Computed values

| Crystal | Symmetry | Case | Functional | Remark | Result | lab value |
|---|---|---|---|---|---|---|
| Zr2Au4Cd3 | #164 | - | LAK | - | DOS near E_F (about ±0.2 eV) 0.420 states/eV per atom | - |
| V3CoGaTe8 | #160 | - | SevenNet-0 (machine-learned potential) | - | volume per atom 25.4 Å^3/atom | - |
| GdPd3B | #221 | - | GGA-PBEsol | - | theoretical density 10.35 g cm⁻³; ⟨d_NN⟩ 2.315 angstrom; cell length a 4.276 angstrom; mean distance between the gadolinium site and the 12 closest atoms 3.024 angstrom | a = 4.146 Å (diffraction) |
| H4MnO2Cl2 | #12 | +1.5% axial strain in the [001] direction | LDA+U | not the ground state | net magnetization 0.56 Bohr magnetons per atom | - |
| PbSrSc4O8 | #162 | - | MACE-MPA-0 (machine-learned potential) | - | ΔE_f -3.03 eV/atom | - |
| IrCo3Ni | Imm2 | - | r²SCAN | - | K_0 222 GPa | - |
| Hf2SnGeO8 | #65 | - | r2SCAN+rVV10 | - | hole eff. mass (directional harmonic avg.) 1.722 m₀ | - |
| Hf2RhCu3Al2 | P3m1 | - | r²SCAN | - | volume per atom 15.4 Å^3/atom | - |
| HfPd8 | I4/mmm | +1% uniaxial strain along [001] | r2SCAN-L | - | DOS near E_F (about ±0.2 eV) 0.929 states/eV per atom | - |
| GaAl3N3Sb | P3m1 | - | r2SCAN+rVV10 | - | ΔE_f -1.09 eV/atom | - |
| Sn3As4 | #215 | under 2 GPa pressure | DFT-LDA | - | CBM effective mass 0.24 m₀ | - |
| Mg2ZrTiO6 | #146 | +3% (11-20) biaxial strain | HSEsol | - | optical absorption threshold at 10 per micron 5.306 eV; reflectance (589 nm) 11.75 %; 589 nm refractive index 2.043; extinction coefficient k at 589 nm 0.000; 193 nm refractive index 2.195; extinction coefficient k at 193 nm 0.747 | - |
| K2HgSiTe4 | #121 | - | HSE | - | CBM effective mass 0.34 m₀ | - |
| CaPd2SiP | #107 | - | PET-OMat-S (machine-learned potential) | - | K_0 107 GPa | - |
| AuCu | #221 | -1.2% (001) biaxial strain | HSE | - | computed E_gap 0.00 eV | - |
| SnGe2SSe5 | #8 | - | HSE06+D3 | - | cell length a 6.294 angstrom; unit cell dimension b 10.87 angstrom; unit-cell parameter c 6.293 angstrom; theoretical density 5.329 g cm⁻³; ⟨d_NN⟩ 2.505 angstrom; lattice parameter β (conventional cell) 90.67 ° | - |
| Li3AcAs2 | P-3m1 | - | r2SCAN+SOC | - | volume per atom 20.5 Å^3/atom | - |
| Sr4Zn3Si | #25 | - | optPBE-vdW | - | volume per atom 30.8 Å^3/atom | - |
| PdAlF6 | C2/m | - | GGA-PBEsol | doubtful: the average over energy may be far from the value at the Fermi level itself, and can even change the other way | DOS near E_F (about ±0.2 eV) 0.741 states/eV per atom | - |
| Nb10Si7 | #162 | - | HSE | - | volume per atom 15.8 Å^3/atom | - |
| Cu2ZnSnS4 (CZTS) | #40 | +0.8% axial strain in the [100] direction | GGA-PBEsol | - | volume per atom 19.6 Å^3/atom | unstrained Cu2ZnSnS4 (I-4): volume = 20.02 Å³/atom (293 K, diffraction) |
| Ga5Sb3N5As3 | #6 | - | GGA-PBEsol | - | volume per atom 16.6 Å^3/atom | - |
| RuNi2Ga | #123 | lattice fixed to that of FeNi2Ga | r²SCAN | doubtful | net magnetization 0.50 Bohr magnetons per atom | - |
| SrCaNi8Sn4 | #97 | +2.4% (110) biaxial strain | r²SCAN | - | strain perpendicular to the (110) plane -3.003 % | - |